Calculated properties

We ran BLYP on Sc$_3$Mn$_2$Pd (space group P4/mmm) and found that its net magnetic moment μ is 0.74 μ_B/atom.

When TiBiS$_2$ (space group P-6m2) is calculated with WC, the net magnetic moment μ is 0.05 μ_B/atom.

When MnFePt$_4$Ni$_4$ (space group P2/m) is calculated with PBEsol+SOC (remark: not the ground state), the net magnetic moment μ is 0.93 μ_B/atom.

We ran HSE06+D3(BJ) on PbMnBr2I2 (space group C2/m) and found that its net magnetic moment μ is 0.83 μ_B/atom.

We ran PBEsol+SOC on TiAgF$_6$ (space group P-1) and found that its net magnetic moment μ is 0.12 μ_B/atom.

When unstrained Co2FeGa (Fm-3m) is measured, the saturation moment per atom is 1.292 μB. We ran r2SCAN+rVV10 on Co$_2$FeGa (space group P4/mmm) (on the lattice of Co2FeAl) and found that its net magnetic moment μ is 1.27 μ_B/atom.

We ran GGA-PBEsol on Ta2Al3Co3 (space group C222) and found that its net magnetic moment μ is 0.12 μ_B/atom.

When Ni$_3$Co$_2$Cu (space group P-3m1) (on the lattice of Ti3Co2Cu) is calculated with GGA-PBEsol, the net magnetic moment μ is 0.93 μ_B/atom.

When CoNi$_2$Ga (space group P4/mmm) (-3% uniaxial strain along [001], other dimensions held) is calculated with PBEsol+SOC, the net magnetic moment μ is 0.47 μ_B/atom.

In the lab, unstrained TiCo2Al (L2_1 Heusler, Fm-3m) shows a saturation moment per atom of 0.185 μB. We ran LDA on Heusler TiCo2Al (space group Fm-3m) (+2% uniaxial strain along [110]) and found that its net magnetic moment μ is 0.18 μ_B/atom.

When TiFeNiAl (space group F-43m) (+3% biaxial strain in the (001) plane) is calculated with WC, the net magnetic moment μ is 0.11 μ_B/atom.

When V3S2Se4 (space group P-3m1) is calculated with PBEsol+SOC, the net magnetic moment μ is 0.24 μ_B/atom.

When CeIrCoO$_6$ (space group P312) is calculated with r²SCAN, the net magnetic moment μ is 0.22 μ_B/atom.

When ordered SnMnS$_{1.5}$Te$_{0.5}$ (space group Pm) is calculated with r²SCAN, the net magnetic moment μ is 0.00 μ_B/atom.

When Fe$_7$Al$_2$ (space group P-3m1) is calculated with HSE06, the net magnetic moment μ is 2.13 μ_B/atom.

We ran GGA-PBEsol on Ti$_2$Co (space group I4/mmm) (at 8 GPa) and found that its net magnetic moment μ is 0.04 μ_B/atom.

We ran GGA-PBEsol on WNbFe (space group Imma) and found that its net magnetic moment μ is 0.32 μ_B/atom.

When MnGaP$_2$O$_8$ (space group C2) (on the lattice of AlGaP2O8) is calculated with r²SCAN, the net magnetic moment μ is 0.33 μ_B/atom.

In experiments on unstrained NiTiO3 (R-3), the saturation moment per atom is 0.446 μB (in a saturating field, 1.5 K, pulsed-field magnetisation). We ran r²SCAN on ilmenite NiTiO3 (space group R-3) (-1.5% uniaxial strain along [0001], other dimensions held) (remark: not the ground state) and found that its net magnetic moment μ is 0.40 μ_B/atom.

When CrTiSi$_3$C$_5$ (space group P3m1) is calculated with r2SCAN+SOC, the net magnetic moment μ is 0.20 μ_B/atom.

We ran HSE06 on TaRuPt$_4$ (space group F-43m) and found that its net magnetic moment μ is 0.23 μ_B/atom.

When MnRu$_2$Bi (space group Fm-3m) is calculated with WC, the net magnetic moment μ is 1.01 μ_B/atom.

We ran MVS on Mn3Pt (space group Pm-3m) (+1% biaxial strain in the (110) plane) and found that its net magnetic moment μ is 2.75 μ_B/atom.

We ran LDA on YMnF$_6$ (space group Fm-3m) and found that its net magnetic moment μ is 0.50 μ_B/atom.